Computed values

rev-vdW-DF2 run on tetragonal ZnPdTaZr (P4mm) (remark: doubtful: it includes the strain energy of another functional's geometry) finished: ΔHf = -0.16 eV atom⁻¹
PBE+U run on monoclinic Ni2K2Cs4O5 (C2/m) finished: ΔHf = -1.25 eV atom⁻¹
MACE-MPA-0 (machine-learned potential) run on AgCuSn2 (P3m1) finished: ΔHf = 0.16 eV atom⁻¹
PBEsol run on InBN2 (P3m1) finished: ΔHf = 0.02 eV atom⁻¹
r2SCAN+D3(BJ)-ATM run on monoclinic La2GeSiO7 (Cm) (remark: doubtful: it includes the strain energy of another functional's geometry) finished: ΔHf = -3.12 eV atom⁻¹
PET-MAD-S 1.6 (machine-learned potential) run on Cd3Hg3Se2Te4 (P3m1) finished: ΔHf = -0.44 eV atom⁻¹
PET-OMat-S (machine-learned potential) run on orthorhombic Al8Co2TaTi (Imm2) finished: ΔHf = -0.23 eV atom⁻¹
MS2 run on rhombohedral TiHfC2 (R-3m) (remark: doubtful: it includes the strain energy of another functional's geometry) finished: ΔHf = -0.90 eV atom⁻¹
PBE run on MnFeCoNi5 (Pmm2) (remark: doubtful: it includes the strain energy of another functional's geometry) finished: ΔHf = -0.08 eV atom⁻¹
PBE run on W2Mn3Si (P63/mmc) finished: ΔHf = -0.23 eV atom⁻¹
PBE run on orthorhombic GeSi2C2 (Imm2) (remark: doubtful: it includes the strain energy of another functional's geometry) finished: ΔHf = 0.56 eV atom⁻¹
PW91 run on trigonal Be2CaAs2 (P-3m1) (remark: doubtful: it includes the strain energy of another functional's geometry) finished: ΔHf = -0.64 eV atom⁻¹
r2SCAN run on tetragonal FeTiLa2O6 (P4/mmm) (remark: doubtful: it includes the strain energy of another functional's geometry) finished: ΔHf = -3.17 eV atom⁻¹
PBE run on rhombohedral TaSiC2 (R3m) finished: ΔHf = 0.08 eV atom⁻¹
LDA run on MgCu2-type Mo2Hf finished: ΔHf = -0.15 eV atom⁻¹ [lab value: formation enthalpy -19.2 kJ/mol (powder, high-temperature direct synthesis calorimetry)]
MACE-MPA-0 (machine-learned potential) run on monoclinic WTi3Zr3N7 (Cm) finished: ΔHf = -1.48 eV atom⁻¹
PW91 run on Ta2Mo4Co7 (R3m) (remark: doubtful: it includes the strain energy of another functional's geometry) finished: ΔHf = -0.09 eV atom⁻¹
SCAN run on WMn (Pm-3m) (remark: not the ground state; doubtful: it includes the strain energy of another functional's geometry) finished: ΔHf = 0.26 eV atom⁻¹
r2SCAN+rVV10 run on trigonal Zr2S2SeTe (P3m1) (remark: doubtful: it includes the strain energy of another functional's geometry) finished: ΔHf = -1.56 eV atom⁻¹
PBE run on Li2BiNbO6 (R3) finished: ΔHf = -1.86 eV atom⁻¹
LDA run on Sn2SeTe3 (P-6m2) (remark: doubtful: it includes the strain energy of another functional's geometry) finished: ΔHf = -0.06 eV atom⁻¹
PBE+U run on orthorhombic Ga8Cu2Rh2Gd (Fmmm) finished: ΔHf = -0.39 eV atom⁻¹
RPBE run on hexagonal Nb6TaN7 (P-6m2) (remark: doubtful: it includes the strain energy of another functional's geometry) finished: ΔHf = -1.18 eV atom⁻¹
PBEsol run on hexagonal PdCoFe2 (P-6m2) finished: ΔHf = 0.12 eV atom⁻¹